DFT results

compound & space group & experimental value & functional & V/N [Å^3/atom] \\
\hline
ZnS & P3m1 & ZnS (16-layer polytype, P63mc): volume = 19.78 Å³/atom (diffraction) & DFT (PBEsol) & 19.2 \\